DFT results

Calculations on monoclinic Hf₂ZrTiN₄ (Cm, no. 8) ((001)-plane biaxial strain: -1.6%) with DFT-PBE yield an average DOS within approximately ±0.2 eV of the Fermi level of 0.361 states/eV per atom, an energy relative to the unstrained structure of 10.49 meV per atom and a mean in-plane stress σ∥ (positive = tensile) of -9.011 GPa. Calculations on γ-Si₃N₄ (Fd3̄m, no. 227) (P = 1.5 GPa) with HSE06@PBE yield a theoretical minimum vertical band gap of 4.785 eV. When Si3N4 (Fd-3m) at ambient pressure is measured, the band gap is 5.05 eV. Calculations on trigonal BePbSSe (P3m1, no. 156) with TPSS yield a hole conductivity effective mass (directional harmonic mean) of 0.434 mₑ. Calculations on trigonal TiTaAlC (P3̄m1, no. 164) ((0001)-plane biaxial strain: -3%) with PET-OMat-S (machine-learned potential) yield a volume per atom of 14 Å³ per atom.